Calculations on wurtzite cadmium selenide [P6<sub>3</sub>mc, #186] (biaxially strained by +1.5% in the (0001) plane) with SevenNet-0+D3(BJ) (machine-learned potential) yield a minimum optical phonon frequency ω<sub>min</sub> at the Γ point (imaginary modes negative) of 33.74 cm^-1.
With DFT (LDA), we obtain for SrGa<sub>2</sub>TiO<sub>6</sub> [R32, #155] (constrained to the SrAl<sub>2</sub>TiO<sub>6</sub> lattice) a calculated band gap E<sub>g</sub> of 1.97 eV.
With DFT-PBE, we obtain for Cu3Au-type PdCu<sub>3</sub> (Pm-3m starting model) a ρ of 9.564 g/cm3, a mean nearest-neighbour (NN) spacing of 2.632 angstrom, a lattice parameter a of 3.722 angstrom and a minimum Pd–neighbor distance d<sub>min</sub> of 2.632 angstrom. In the lab, it shows a = 3.7 Å (L1_2 (AuCu3 type), composition approximate).
With DFT (LDA), we obtain for SnGeTi2O8 [P3] (at 3 GPa) an electron effective mass of 1.90 m₀.
Calculations on HfCo<sub>6</sub>Si<sub>2</sub>Ge<sub>4</sub> [P-6m2, #187] with MACE-MPA-0 (machine-learned potential) yield a minimum optical phonon frequency ω<sub>min</sub> at the Γ point (imaginary modes negative) of -47.48 cm^-1.
With PET-OMat-S (machine-learned potential), we obtain for RuCoNiSi6 [Imm2] a minimum optical phonon frequency ω<sub>min</sub> at the Γ point (imaginary modes negative) of 115.7 cm^-1.
With DFT-r2SCAN, we obtain for beta-quartz silica (biaxially strained by -2.4% in the (0001) plane) an electron effective mass of 0.53 m₀. Experiment gives SiO2 (amorphous) an electron mass of 0.5 m_e (film, tunnelling effective mass, thermally grown thin oxide, Fowler-Nordheim tunnelling).
Calculations on KV<sub>3</sub>F<sub>10</sub> [P6<sub>3</sub>mc, #186] with DFT-r2SCAN yield a maximum atom-resolved spin moment of 1.860 Bohr magnetons.
Calculations on LuRu<sub>3</sub>B<sub>2</sub> [P6/mmm, #191] (biaxially strained by -3% in the (0001) plane) with DFT-r2SCAN yield an average volume per atom of 12.4 Å3/atom. In the lab, unstrained LuRu3B2 (P6/mmm) shows a volume of 12.88 Å³/atom (diffraction).
With PET-MAD-S 1.6 (machine-learned potential), we obtain for CdZnO<sub>2</sub> [P3m1, #156] (biaxially strained by -1.5% in the (0001) plane) an energy relative to the unstrained structure of 2.893 meV per atom and an average in-plane stress (σ<sub>xx</sub> + σ<sub>yy</sub>)/2 (tensile > 0) of -2.281 GPa.
With DFT-PBE, we obtain for cadmium metastannate [C2/m, #12] an electron effective mass of 0.17 m₀.
Calculations on GaAl<sub>3</sub> [C2/m, #12] (biaxially strained by -3% in the (001) plane) with DFT-PBE yield an average volume per atom of 16.9 Å3/atom.
Calculations on In<sub>6</sub>PAs<sub>5</sub> [Cm, #8] (biaxially strained by -3% in the (100) plane) with GFN1-xTB (tight binding) yield an energy relative to the unstrained structure of 8.015 meV per atom and an average in-plane stress (σ<sub>xx</sub> + σ<sub>yy</sub>)/2 (tensile > 0) of -1.559 GPa.
With SevenNet-0 (machine-learned potential), we obtain for SnSi<sub>2</sub>O<sub>6</sub> [C2/c, #15] (biaxially strained by -0.5% in the (100) plane) an energy relative to the unstrained structure of 0.412 meV per atom and an average in-plane stress (σ<sub>xx</sub> + σ<sub>yy</sub>)/2 (tensile > 0) of -1.043 GPa.
With MACE-MPA-0 (machine-learned potential), we obtain for Ga<sub>7</sub>AlN<sub>8</sub> [P3m1, #156] (biaxially strained by -2% in the (0001) plane) an average volume per atom of 11.2 Å3/atom.
With DFT (LDA), we obtain for Na<sub>2</sub>TaNbO<sub>6</sub> [R-3, #148] (remark: doubtful) a hole effective mass m<sub>h</sub>* harmonically averaged over directions of 3.516 m₀.